Computed values

formula & symmetry & case & measured & functional & result \\
\hline
AuI & C2/m & - & - & HSE06+D3(BJ) & computed minimum direct band gap 2.417 eV; orientationally averaged effective hole mass (harmonic average) 0.350 mₑ \\
O8 Sr2 Zr3 & C2/m, #12 & (110) slab, film thickness 11.2 Å & - & r2SCAN+D3(BJ) & computed minimum direct band gap 4.404 eV \\
Ag2 B1 Ga1 O4 & I-4, #82 & (100) slab, film thickness 9.7 Å & - & HSE & computed minimum direct band gap 2.457 eV \\
BaSrCl4 & R-3m & (11-20) surface, 10.0 Å film & - & r²SCAN & computed minimum direct band gap 5.458 eV \\
In1 O3 Ta1 & C2/m, #12 & (010) slab, film thickness 8.3 Å & - & HSE & computed minimum direct band gap 2.514 eV \\
B1 La1 S3 & P2_1/m, #11 & (100) slab, film thickness 20.1 Å & bulk B1 La1 S3 (Pna21): band gap 2.9 eV (powder, diffuse reflectance) & HISS & computed minimum direct band gap 2.929 eV \\
As4 Ga4 In1 Sb1 & Imm2, #44 & (100) slab, film thickness 8.3 Å & - & HSE & computed minimum direct band gap 1.342 eV \\
SnGeBi2Se5 & Cm & (010) surface, 8.7 Å film & - & HISS+SOC & computed minimum direct band gap 0.667 eV \\
In1 Se2 & C2/m, #12 & isolated sheet, thickness of 2 layers & - & LDA & computed minimum direct band gap 0.576 eV \\
orthorhombic calcium zirconium oxide & - & (001) slab, film thickness 11.1 Å & - & r²SCAN & computed minimum direct band gap 4.422 eV \\
Ge1 Se1 Sn1 Te1 & R3m, #160 & (010) slab, film thickness 4.2 Å & - & HISS & computed minimum direct band gap 1.580 eV \\
SiS2 (silicon disulfide) & Pna2_1, #33 & - & - & HSE & computed minimum direct band gap 4.343 eV \\
Al1 B1 P2 & Pmn2_1, #31 & (100) slab, film thickness 8.6 Å & - & r²SCAN & computed minimum direct band gap 1.990 eV \\
Ag1 B1 O4 Zn2 & I-42m, #121 & (100) slab, film thickness 7.1 Å & - & HSE03 & computed minimum direct band gap 1.898 eV \\
Pb3 Se4 Sn1 & P4/mmm, #123 & (110) slab, film thickness 15.1 Å & - & LDA & computed minimum direct band gap 0.324 eV \\
BeH2 & I-42d & (110) surface, 5.6 Å film & - & HSE & computed minimum direct band gap 5.719 eV \\
Al1 As2 Ga2 P1 & Imm2, #44 & (010) slab, film thickness 5.9 Å & - & GW (G0W0 from r2SCAN) & computed minimum direct band gap 1.871 eV \\
Ga4 S3 Te1 & Cm, #8 & isolated sheet, layer number N = 1 & - & rVV10 & computed minimum direct band gap 1.191 eV \\
F8 Ge2 Sn1 & C2/m, #12 & isolated sheet, thickness of 2 layers & - & optB88-vdW & computed minimum direct band gap 3.575 eV \\
Hg1 P2 & P4_32_12, #96 & (001) slab, film thickness 9.8 Å & - & HSEsol & computed minimum direct band gap 2.016 eV \\
SrLa2S2F4 & I4/mmm & (100) surface, 4.0 Å film & - & HSE & computed minimum direct band gap 4.538 eV \\
Pb3 S1 Se2 & P2_1/m, #11 & (010) slab, film thickness 8.5 Å & - & LDA (VWN) & computed minimum direct band gap 1.230 eV \\
Ra2TlTaO6 & Fm-3m & (110) surface, 12.0 Å film & - & HSE12s & computed minimum direct band gap 2.150 eV \\
BaMgSi & Pnma & - & - & HISS+SOC & computed minimum direct band gap 0.471 eV \\
Br1 Cl4 Na5 & C2/m, #12 & (110) slab, film thickness 3.8 Å & - & LDA & computed minimum direct band gap 4.013 eV \\
Cd4 S1 Se3 & C2/m, #12 & (010) slab, film thickness 3.9 Å & - & r2SCAN+SOC & computed minimum direct band gap 1.332 eV \\
Ge1 Sn4 Te5 & I4, #79 & - & - & r²SCAN & computed minimum direct band gap 0.660 eV \\
As3 Ga1 In4 P2 & C2, #5 & (100) slab, film thickness 18.7 Å & - & HSE & computed minimum direct band gap 1.488 eV \\
AgSbS2 (silver antimony sulfide) & P2/c, #13 & (010) slab, film thickness 11.4 Å & bulk AgSbS2 (miargyrite, monoclinic, Cc): band gap 1.72 eV (powder, diffuse reflectance spectroscopy) & HSE12 & computed minimum direct band gap 1.875 eV \\
Cs1 Lu1 Te2 & R-3m, #166 & (11-20) slab, film thickness 6.6 Å & - & HSE & computed minimum direct band gap 1.961 eV \\
Pb5STe4 & C2/m & (010) surface, 4.5 Å film & - & HSE & computed minimum direct band gap 1.659 eV \\
Cd1 O2 Rb2 & Pbcn, #60 & (001) slab, film thickness 6.3 Å & - & HSE & computed minimum direct band gap 1.807 eV \\